Computed values

ordered BaZr0.5Ti0.5O3 (Fm-3m, #225), under 20 GPa
functional: r2SCAN0
calculated E_g^dir: 5.204 eV

ordered AlP0.5As0.5 (R3m, #160)
functional: PBEsol
ΔE_f: -0.5 eV atom⁻¹

Hf4Ti4Si5 (Cmmm, #65), (001) plane strained biaxially by +3%, remaining dimensions unchanged
functional: PBE
D(E) averaged from about 0.4 eV below to about 0.4 eV above E_F: 0.949 states/eV per atom
average in-plane stress (tensile positive): 6.649 GPa

33R-SiC, uniaxial strain ε = +1% along [1-100]
functional: GFN1-xTB (tight binding)
calculated bandgap energy: 2.2 eV
lab value: unstrained SiC (33R, R3m): band gap = 3.0 eV (4.2 K)

ordered In0.5Ga0.25Al0.25N (I-4, #82), -1.5% (001) biaxial strain
functional: PBEsol
volume: 13 Å3/atom

K2AgSbCl6 (Fm-3m)
functional: PBEsol
remark: without LO-TO splitting
highest-frequency Γ mode without LO–TO splitting: 283 cm⁻¹

Ga2AlN3 (P63mc), +3.38% shear strain between [0001] and [11-20]
functional: r2SCAN
calculated bandgap energy: 2.9 eV
lab value: Ga2AlN3 (alloy, P63mc): band gap = 4.09 eV (film, photoluminescence peak)

B20 OsSi, -2% (111) biaxial strain
functional: B3LYP
calculated bandgap energy: 1.4 eV
lab value: unstrained OsSi (P213): band gap = 0.34 eV (direct)

La2CoAlO6 (P4/mmm, #123), -1% (100) biaxial strain
functional: MACE-MPA-0 (machine-learned potential)
volume: 11 Å3/atom

ordered ZrVW0.5Mo0.5 (C2/m, #12)
functional: PBE
unit-cell parameter a: 9.088 Å
b-axis lattice constant: 5.338 Å
cell parameter along the c axis: 5.278 Å
mass density: 8.905 g/cm^3
mean NN distance: 2.784 Å
lattice parameter β (conventional cell): 124.7 °

LaCoAs (P63/mmc, #194)
functional: PBE
ΔE_f: -0.9 eV atom⁻¹

LuSi2TaO8 (I-4m2, #119)
functional: LDA
minimum optical phonon frequency ω_min at the Γ point (imaginary modes negative): 115.3 cm⁻¹
average high-frequency dielectric constant: 4.210
n_∞ (orientational average): 2.052
birefringence n_∥ − n_⊥ relative to the optic axis: 0.073

RuCo6Ni (Pm)
functional: PBEsol
ΔE_f: 0.1 eV atom⁻¹

CoCu (R-3m, #166), [11-20] axis strained by +1.5%, remaining dimensions unchanged
functional: LDA
total magnetic moment per atom: 0.8 μB/atom

TiTaSiGe (Pmm2, #25), -0.8% (010) biaxial strain
functional: PBEsol
longest Ta–X distance (X = first-shell neighbor): 3.100 Å
strain perpendicular to the (010) plane: 0.835 %

TiGeO4 (Cmmm, #65)
functional: MACE-MPA-0 (machine-learned potential)
B_0: 189 GPa

ordered ZnS0.5Te0.5 (P3m1, #156), uniaxial strain ε = -2.25% along [1-100]
functional: PBEsol
remark: doubtful: the gap is so narrow that the bands may be crossed or inverted
calculated E_g^dir: 0.069 eV

PtTe2, atomically thin sheet
functional: r2SCAN
electron affinity (EA): 4.1 eV

CdCu3SnSiO8 (R3m)
functional: PBEsol
volume: 11 Å3/atom

ordered Al0.5In0.5N (R-3m, #166)
functional: PBEsol
calculated E_g^dir: 1.435 eV
lab value: Al0.5In0.5N (alloy, wurtzite, P63mc): optical gap = 2.56 eV (film, sputtered on sapphire, degenerate n-type 10^20-10^21 cm-3, Burstein-Moss shifted)

InGa3P4 (R3m), +2.4% biaxial strain in the (11-20) plane, other dimensions held
functional: r2SCAN+rVV10
calculated bandgap energy: 1.1 eV

ordered Mg0.25Zn0.75Se (P3m1, #156)
functional: PBEsol
directionally averaged hole effective mass (harmonic mean): 0.296 mₑ
isotropic shear modulus μ (Hill approximation): 23.20 GPa
E_VRH: 61.60 GPa
second-order elastic constant C11: 93.61 GPa
second-order elastic constant C12: 45.97 GPa

TiW (Cmmm), +1.6% biaxial strain in the (010) plane
functional: MACE-MPA-0 (machine-learned potential)
remark: without LO-TO splitting
highest-frequency Γ mode without LO–TO splitting: 208 cm⁻¹

Bi (P63/mmc, #194)
functional: PBE
mass density: 10.95 g/cm^3
mean NN distance: 3.486 Å
unit-cell parameter a: 3.486 Å
cell parameter along the c axis: 6.025 Å
minimum nearest-neighbour distance for Bi: 3.486 Å
lab value: Bi (α, R-3m): density = 9790 kg/m³ (293 K)